Simulation summary

- GaAlNSb in R3m: rev-vdW-DF2 atomic volume 18.6 Å3/atom
- β-gallia, (100) biaxial strain, ε = -1%: PBEsol lattice parameter a 12.41 Å, lattice parameter b 3.020 Å, c-axis lattice parameter 5.756 Å, ρ_calc 5.928 g/cm3, mean distance to the closest neighbouring atom 1.863 Å, min. Ga–1NN distance 1.835 Å [experimental value: Ga2O3 (monoclinic beta, C2/m): a = 12.219, b = 3.04, c = 5.805 Å (ceramic, powder XRD, on the paper's own axes); unstrained Ga2O3 (β, C2/m): density = 5.88 g/cm³ (X-ray density)]
- hexagonal diamond (carbon): LCBOP (force field) (remark: without LO-TO splitting) highest phonon wavenumber at q = 0 (without LO–TO splitting) 1304 cm^-1 [experimental value: C (diamond, Fd-3m): highest zone-centre phonon = 1332 cm⁻¹ (single crystal, T2g, Raman)]
- HfCoSi in F-43m: revPBE DOS within ~0.2 eV of EF 1.359 states/eV per atom, average vF 1.778 10⁵ m/s, electron spin polarization in an energy window around EF -29.09 %, max. atomic spin moment ms 0.411 μ_B
- ZrTa2 in I4/mmm: PBEsol min. optical phonon freq. at Γ (imag. as negative) 138.9 cm^-1
- MoAl5 in P6322: EAM (force field) atomic volume 17.0 Å3/atom [experimental value: volume = 15.43 Å³/atom (diffraction)]
- InGaAlP3 in P3m1, (0001) biaxial strain, ε = -1%: PBEsol (remark: doubtful) CBM effective mass 0.13 mₑ
- Ti3N2O3 in Cmc21, (001)-plane biaxial strain: +2.4%, cell clamped out of plane: SCAN hole conductivity effective mass (directional harmonic mean) 1.770 mₑ
- In2Ga3As5 in I-4m2, uniaxially strained by +2.25% along [110], zero transverse strain: MACE-MPA-0 (machine-learned potential) (remark: without LO-TO splitting) highest phonon wavenumber at q = 0 (without LO–TO splitting) 235 cm^-1 [experimental value: unstrained In0.4Ga0.6As (alloy, F-43m): highest zone-centre phonon = 260 cm⁻¹ (far-infrared reflectivity)]
- Zr3Cu4Ge2 in P-62m, +2% uniaxial strain along [1-100], other dimensions held: PBE DOS within ~0.2 eV of EF 0.383 states/eV per atom
- TaW2Mo in F-43m: PBEsol atomic volume 16.0 Å3/atom
- rocksalt tin antimonide in Fm-3m: AM05 compression modulus 60 GPa
- HfZr2Nb2N5 in Cm, [010] axis strained uniaxially by -1.5%: PET-MAD-S 1.6 (machine-learned potential) atomic volume 11.5 Å3/atom
- gallium(III) arsenide, (110) biaxial strain, ε = +1%: Tersoff (force field) energy relative to the unstrained structure 1.929 meV/atom, mean in-plane normal stress in the tension-positive convention 1.365 GPa
- ThLa in Pm-3m: r2SCAN atomic volume 34.2 Å3/atom
- WMoO6 in Pm, -2.4% uniaxial strain along [010]: rev-vdW-DF2 computed min. direct gap 2.585 eV